Simulation summary

| compound | space group | case | theory | remark | result | observed |
|---|---|---|---|---|---|---|
| MoReS4 | - | sheet | PBE | - | vacuum work function 4.5 eV | - |
| HfWNbC3 | P-3m1 | at p = 15 GPa | PBE | - | cell volume per atom 11 Å³ per atom | - |
| half-Heusler TaFeSb | - | - | r2SCAN | - | calculated Eg 1.1 eV | band gap = 0.53 eV (room-temperature FTIR reflectance) |
| HfTa3Si2Ge2 | Pm | - | optB86b-vdW | - | cell volume per atom 16 Å³ per atom | - |
| YNbO4 | P2/c | - | PBEsol | - | bulk modulus B0 161 GPa | - |
| CoGa4 | Im-3m | - | r2SCAN | - | DOS within ~0.4 eV of EF 0.718 states/eV per atom | - |
| Ag3Cd | P63/mmc | [0001] axis strained by +1.5%, remaining dimensions unchanged | MACE-MPA-0 (machine-learned potential) | - | energy relative to the unstrained structure 1.484 meV per atom; axial stress under uniaxial loading (tensile positive) 1.662 GPa | - |
| ordered Au2In0.5Ga0.5 | C2 | keeping the Au4InSn lattice | PBEsol | - | DOS within ~0.2 eV of EF 0.368 states/eV per atom | - |
| Gd4Ir3Ge8 | Pmm2 | - | PBE+U | - | cell volume per atom 21 Å³ per atom | - |
| Cu2ZnGeTe4 | I-42m | +1% biaxial strain in the (001) plane, other dimensions held | LDA | - | calculated Eg 0.0 eV | - |
| BiIn3O6 | R3 | - | BLYP | - | directionally averaged hole effective mass (harmonic mean) 2.907 m_0 | - |
| IrNi3Si8 | R-3m | +1.2% (0001) biaxial strain | rev-vdW-DF2 | - | DOS within ~0.4 eV of EF 0.274 states/eV per atom | - |
| K2PbSnBr6 | P4/mmm | at p = 0.5 GPa | B3LYP | - | calculated Eg 1.8 eV | - |
| HfNi6Ge3Si3 | P-6m2 | - | PBEsol | - | calculated Eg 0.0 eV | - |
| Ni | Fm-3m | - | r2SCAN | - | stiffness matrix element C12 173.4 GPa; stiffness matrix element C44 143.3 GPa; highest spin moment of any atom 0.742 μB; ν (Hill average) 0.291; polycrystalline longitudinal sound velocity 6.232 km s⁻¹; transverse wave speed cT in a polycrystalline solid 3.382 km s⁻¹ | C12 = 150 GPa (fcc, single crystal, 300 K), C44 = 118 GPa (fcc, single crystal), ordered moment = 0.6 μB (for Ni, reduced to saturation at 0 K), Poisson's ratio = 0.3 (fcc), longitudinal speed of sound = 6040 m/s (298 K), transverse speed of sound = 3.105 km/s (fcc, polycrystal) |
| La2RuScO6 | P4/mmm | - | PBEsol | - | density 6.909 g/cc; mean nearest-neighbor separation 2.138 angstrom; lattice constant a 3.962 angstrom; c-axis lattice parameter 7.958 angstrom; mean bond length between the Ru site and its 6 nearest neighbours 1.975 angstrom | - |
| Co2Ni3Si10 | C2/m | - | PET-OMat-S (machine-learned potential) | - | Hill shear modulus 47.61 GPa; Young's modulus (Voigt–Reuss–Hill average) 129.1 GPa | - |
| Li16Ta2N8O | R-3 | +0.75% (0001) biaxial strain | PBE | - | lattice strain Δd/d0 of the (0001) planes -0.603 % | - |
| ordered SrHf0.5Ti0.5O3 | I4/m | - | PBEsol | - | frequency of the lowest Γ-point optical mode (negative values denote imaginary frequencies) -26.49 cm-1; average high-frequency dielectric constant 5.251; long-wavelength index of refraction (isotropic average) 2.292; ne − no 0.020 | - |
| HfZrC2 | R-3m | +3% biaxial strain in the (0001) plane | PBE | - | cell volume per atom 13 Å³ per atom | - |
| Y2O2Se | P-3m1 | -2% strain applied along the [0001] axis | PBE | - | calculated Eg 2.3 eV | - |
| CsLaCl4 | R-3m | at p = 1.5 GPa | HSE06 | - | calculated Eg 6.1 eV | - |
| Pb2ZrNbO6 | P4/mmm | P4/mmm before relaxation | PBE | doubtful: it includes the strain energy of another functional's geometry | ΔHf -2.2 eV per atom | - |
| PtNiSi | F-43m | - | PBE | - | frequency of the lowest Γ-point optical mode (negative values denote imaginary frequencies) 174.7 cm-1 | - |